First-principles data

In the lab, GeSe (gamma, hexagonal layered, P63mc) shows a highest zone-centre phonon of 269 cm⁻¹ (Raman spectroscopy).
Task: estimate the r2SCAN+rVV10 result for orthorhombic GeSe (remark: without LO-TO splitting).
Answer: highest phonon wavenumber at q = 0 (without LO–TO splitting) 236 cm-1

Task: estimate the r2SCAN+U result for Gd3FeO6 (Cmc21).
Answer: high-frequency edge of the phonon DOS 664 cm-1, zone-center wavenumber ν$_{LO}$ of the highest longitudinal mode 658 cm-1, first moment of the normalized phonon density of states 310 cm-1, Debye temperature θ$_{D}$ from the average phonon frequency 594 K, largest phonon band gap 19 cm-1 and zero-point vibrational energy 57.6 meV atom⁻¹

Q: What does r2SCAN+U give for bismuth nickel oxide (BiNiO$_{3}$) (P$\bar{1}$, triclinic) (calculated at 300 K)?
A: The wavenumber below which modes carry 50% of the heat in a polycrystal with 100 nm grains is 53 cm-1 and the wavenumber below which modes carry 90% of the heat in a polycrystal with 100 nm grains is 224 cm-1.

Task: estimate the r2SCAN+rVV10 result for monoclinic BaAgBiS₃ (P2₁/m) (at 300 K).
Answer: wavenumber below which modes carry 50% of the heat in a polycrystal with 100 nm grains 35 cm-1 and wavenumber below which modes carry 90% of the heat in a polycrystal with 100 nm grains 111 cm-1

Task: estimate the HSE06 + SOC result for electrons in calcium vanadium oxide (CaV$_{2}$O$_{6}$) (C2/m, monoclinic) (remark: The electrons are so heavy that they may hop rather than move in bands, which the calculation assumes).
Answer: Seebeck coefficient α for a doping density of 1e+18/cm³ at 900 K -896 μV K⁻¹, Seebeck coefficient α for a doping density of 1e+19/cm³ at 900 K -697 μV K⁻¹, Seebeck coefficient α for a doping density of 1e+20/cm³ at 900 K -499 μV K⁻¹ and Seebeck coefficient α for a doping density of 1e+21/cm³ at 900 K -299 μV K⁻¹

Task: estimate the r2SCAN + SOC result for holes in HfGeO4 (I41/a).
Answer: maximum S²σ/τ at 300 K 27 ×10¹⁰ W/(m K² s), maximum S²σ/τ at 600 K 40 ×10¹⁰ W/(m K² s) and maximum S²σ/τ at 900 K 44 ×10¹⁰ W/(m K² s)

Task: estimate the DFT (r2SCAN) result for indium zirconium nitride (InZr$_{3}$N$_{2}$) (P6$_{3}$/mmc, hexagonal).
Answer: relative increase in electrical resistivity with temperature at 300 K 0.41 % per K, ρ(77 K) 10 μΩ·cm, 8 nm wire resistivity at 300 K along the best of three axes 110 μΩ·cm, current-weighted average electron MFP ⟨ℓ⟩ at 300 K 2.9 nm, Drude scattering time τ at 300 K 7.6 fs and electronic contribution to the thermal conductivity at 300 K (Wiedemann–Franz law) 8.2 W m⁻¹ K⁻¹

Q: What does DFT (r2SCAN) give for gamma-Ca2SiO4 (Pnma) (at 300 K)?
A: The wavenumber below which vibrational modes carry 50% of the heat current is 83 cm-1 and the wavenumber below which vibrational modes carry 90% of the heat current is 192 cm-1.

Q: What does DFT (r2SCAN) give for Al2AsP (I-42d)?
A: The √⟨u²⟩ per Cartesian component for Al at 0 K is 0.051 Å, the √⟨u²⟩ per Cartesian component for As at 0 K is 0.040 Å and the √⟨u²⟩ per Cartesian component for P at 0 K is 0.048 Å.

Task: estimate the r2SCAN + SOC result for electrons in Hg$_{3}$S$_{2}$F$_{2}$ (I2$_{1}$3, cubic).
Answer: Seebeck coefficient α for a doping density of 1e+18/cm³ at 900 K -506 μV K⁻¹, Seebeck coefficient α for a doping density of 1e+19/cm³ at 900 K -310 μV K⁻¹ and Seebeck coefficient α for a doping density of 1e+20/cm³ at 900 K -135 μV K⁻¹

Q: What does r2SCAN + SOC give for electrons in PdSeO3 (C2/m) (remark: The undoped crystal's own electrons and holes change the coefficient by 10 μV/K or more up to 10¹⁸ per cm³ at 600 K and up to 10¹⁹ at 900 K, and the second set's often at heavier doping and lower temperature too. Those values hang on the gap, and on giving electrons and holes the same relaxation time. r2SCAN usually makes a gap too narrow. HSE06 gives these bands a gap of 2.18 eV)?
A: The Seebeck coefficient α for a doping density of 1e+18/cm³ at 300 K is -566 μV K⁻¹, the Seebeck coefficient α for a doping density of 1e+19/cm³ at 300 K is -369 μV K⁻¹, the Seebeck coefficient α for a doping density of 1e+20/cm³ at 300 K is -180 μV K⁻¹ and the Seebeck coefficient α for a doping density of 1e+21/cm³ at 300 K is -41 μV K⁻¹.

Q: What does r2SCAN + SOC give for electrons in titanium palladium silicide (TiPdSi) (Pnma, orthorhombic) (remark: The undoped crystal's own electrons and holes change the coefficient by 10 μV/K or more up to 10²⁰ per cm³ at 300 K, up to 10²¹ at 600 K and up to 10²¹ at 900 K, and the second set's often at heavier doping and lower temperature too. Those values, of which some even have their sign reversed, hang on the overlap, and on giving electrons and holes the same relaxation time. HSE06 gives these bands no gap)?
A: The maximum S²σ/τ at 300 K is 4.9 ×10¹⁰ W/(m K² s), the maximum S²σ/τ at 600 K is 9.8 ×10¹⁰ W/(m K² s) and the maximum S²σ/τ at 900 K is 4.9 ×10¹⁰ W/(m K² s).

Q: What does DFT (r2SCAN) give for indium tantalum oxide (InTaO$_{4}$) (Pnc2, orthorhombic) (calculated at 600 K)?
A: The median free path of the heat carriers is 23 nm, the median speed of heat-carrying phonons is 2.7 km/s and the median relaxation time of heat-carrying phonons is 7.2 ps.

Task: estimate the r2SCAN+U result for tungsten oxide (WO$_{2}$) (Fm$\bar{3}$m, cubic).
Answer: √⟨u²⟩ per Cartesian component for W at 0 K 0.024 Å and √⟨u²⟩ per Cartesian component for O at 0 K 0.046 Å

Task: estimate the DFT (r2SCAN) result for yttrium palladium oxide (Y$_{2}$Pd$_{2}$O$_{7}$) (Fd$\bar{3}$m, cubic) (calculated at 600 K).
Answer: lattice thermal conductivity κ$_{L}$ 6.8 W m⁻¹ K⁻¹, isotopically pure lattice thermal conductivity 6.8 W m⁻¹ K⁻¹, lattice thermal conductivity κ$_{L}$ for 100 nm grains 4.2 W m⁻¹ K⁻¹, lattice contribution to the thermal diffusivity 2.1 mm²/s, isochoric volumetric heat capacity 3.23 MJ/(m³ K) and heat-capacity-weighted mean anharmonic linewidth relative to frequency (%) 3.1

Q: What does r2SCAN + SOC give for holes in the valence band of monoclinic BaNbF₇ (P2₁/m) (remark: The holes are so heavy that they may hop rather than move in bands, which the calculation assumes)?
A: The maximum S²σ/τ at 300 K is 8.8 ×10¹⁰ W/(m K² s), the maximum S²σ/τ at 600 K is 11 ×10¹⁰ W/(m K² s) and the maximum S²σ/τ at 900 K is 9.8 ×10¹⁰ W/(m K² s).

Experimentally, MgSiO3 (Pbca) has a linear thermal expansion coefficient of 9.6 10⁻⁶/K (along c, 293 K, diffraction). Experimentally, MgSiO3 (steatite) has a linear thermal expansion coefficient of 10.83 10⁻⁶/K (298 to 1773 K).
Q: What does DFT (r2SCAN) give for high-pressure clinoenstatite (MgSiO$_{3}$)?
A: The coefficient of thermal expansion (CTE) in the a direction at 300 K is 12.1 ppm/K, the axial thermal expansivity (1/b)(db/dT) at 300 K is 12.4 ppm/K and the c-axis CTE at 300 K is 9.2 ppm/K.

Q: What does DFT (r2SCAN) give for monoclinic CoGe (C2/m, monoclinic) (calculated at 600 K)?
A: The median free path of the heat carriers is 10 nm, the median speed of heat-carrying phonons is 2.8 km/s and the median relaxation time of heat-carrying phonons is 2.7 ps.

Q: What does DFT (r2SCAN) give for strontium aluminum oxide (Sr$_{2}$AlO$_{4}$) (I4/mmm, tetragonal) (remark: may be too low, without LO-TO splitting)?
A: The high-frequency edge of the phonon DOS is 665 cm-1.

Task: estimate the DFT (r2SCAN) result for MoCoP2 (P63/mmc).
Answer: relative increase in electrical resistivity with temperature at 300 K 0.39 % per K, ρ(77 K) 3.4 μΩ·cm, 8 nm wire resistivity at 300 K along the best of three axes 31 μΩ·cm, current-weighted average electron MFP ⟨ℓ⟩ at 300 K 5.0 nm, Drude scattering time τ at 300 K 9.1 fs and electronic contribution to the thermal conductivity at 300 K (Wiedemann–Franz law) 27 W m⁻¹ K⁻¹

Q: What does r2SCAN+rVV10 give for rubidium platinum selenide (Rb$_{2}$PtSe$_{2}$) (Immm, orthorhombic) (calculated at 600 K)?
A: The cubic-to-harmonic force ratio in percent at classical thermal displacements is 29, the four-phonon percentage of the total scattering rate of heat-carrying phonons is 19 and the wave-like tunneling share of κ$_{L}$ in percent is 7.

Q: What does DFT (r2SCAN) give for ZnSeO$_{3}$ (P2$_{1}$/c, monoclinic) (calculated at 600 K)?
A: The intragranular κ$_{lat}$ along the a axis (grain size 100 nm) is 1.4 W m⁻¹ K⁻¹, the intragrain lattice thermal conductivity along b for a grain size of 100 nm is 1.2 W m⁻¹ K⁻¹ and the lattice contribution to the thermal conductivity along c within one grain of size 100 nm is 1.3 W m⁻¹ K⁻¹.

Q: What does r2SCAN + SOC give for holes in Mg$_{2}$ZnTeO$_{6}$ (R3, rhombohedral)?
A: The Seebeck coefficient α for a doping density of 1e+18/cm³ at 300 K is 728 μV K⁻¹, the Seebeck coefficient α for a doping density of 1e+19/cm³ at 300 K is 530 μV K⁻¹, the Seebeck coefficient α for a doping density of 1e+20/cm³ at 300 K is 337 μV K⁻¹ and the Seebeck coefficient α for a doping density of 1e+21/cm³ at 300 K is 172 μV K⁻¹.

Q: What does r2SCAN+U and HSE06 give for strontium hafnium vanadium oxide (Sr$_{3}$HfV$_{2}$O$_{9}$) (C2, monoclinic)?
A: The highest electromechanical coupling k² in the thickness-shear mode is 7.2 %, the maximum e$_{31}$,f is 1.67 C/m² and the highest figure of merit for piezoelectric energy harvesting is 5.3 GPa.

Q: What does r2SCAN+U give for magnesium manganese oxide (Mg$_{2}$Mn$_{3}$O$_{8}$) (C2/m, monoclinic)?
A: The average on-site harmonic force constant for magnesium is 133 N/m, the average on-site harmonic force constant for manganese is 495 N/m and the average on-site harmonic force constant for oxygen is 246 N/m.

Task: estimate the r2SCAN+rVV10 result for GeSb (C2/m) (at 600 K).
Answer: κ-weighted median phonon group velocity for transport along the least conductive direction 0.82 km/s and median lifetime of heat-carrying phonons along the direction of lowest thermal conductivity 19 ps

Task: estimate the r2SCAN+U result for magnesium cobalt oxide (Mg$_{2}$Co$_{3}$O$_{8}$) (P6$_{3}$mc, hexagonal).
Answer: average on-site harmonic force constant for magnesium 192 N/m, average on-site harmonic force constant for cobalt 544 N/m and average on-site harmonic force constant for oxygen 265 N/m

Task: estimate the r2SCAN+U result for manganese chromium fluoride (MnCr$_{2}$F$_{8}$) (I$\bar{4}$2m, tetragonal).
Answer: high-frequency edge of the phonon DOS 652 cm-1, zone-center wavenumber ν$_{LO}$ of the highest longitudinal mode 652 cm-1, first moment of the normalized phonon density of states 310 cm-1, Debye temperature θ$_{D}$ from the average phonon frequency 595 K, largest phonon band gap 46 cm-1 and zero-point vibrational energy 57.7 meV atom⁻¹

Q: What does DFT (r2SCAN) give for NdCuAl$_{3}$ intermetallic (I4mm, tetragonal)?
A: The electrical resistivity at 300 K is 12 μΩ·cm.

Task: estimate the hybrid DFT (HSE06) result for electrons in erbium phosphide (ErP) (Fm$\bar{3}$m, cubic).
Answer: Seebeck coefficient α for a doping density of 1e+18/cm³ at 900 K -14 μV K⁻¹, Seebeck coefficient α for a doping density of 1e+19/cm³ at 900 K -15 μV K⁻¹, Seebeck coefficient α for a doping density of 1e+20/cm³ at 900 K -19 μV K⁻¹ and Seebeck coefficient α for a doping density of 1e+21/cm³ at 900 K -42 μV K⁻¹

Task: estimate the DFT (r2SCAN) result for chromium phosphide (CrP) (Pnma, orthorhombic) (remark: without LO-TO splitting).
Answer: highest phonon wavenumber at q = 0 (without LO–TO splitting) 389 cm-1

Task: estimate the r2SCAN + SOC result for holes in lutetium tantalum oxide (Lu$_{2}$Ta$_{2}$O$_{7}$) (Fd$\bar{3}$m, cubic) (remark: The undoped crystal's own electrons and holes change the coefficient by 10 μV/K or more up to 10²⁰ per cm³ at 300 K, up to 10²¹ at 600 K and up to 10²¹ at 900 K, and the second set's often at heavier doping and lower temperature too. Those values hang on the overlap, and on giving electrons and holes the same relaxation time. r2SCAN can close a real gap. HSE06 gives these bands no gap).
Answer: Seebeck coefficient α for a doping density of 1e+18/cm³ at 600 K 10 μV K⁻¹, Seebeck coefficient α for a doping density of 1e+19/cm³ at 600 K 10 μV K⁻¹, Seebeck coefficient α for a doping density of 1e+20/cm³ at 600 K 14 μV K⁻¹ and Seebeck coefficient α for a doping density of 1e+21/cm³ at 600 K 32 μV K⁻¹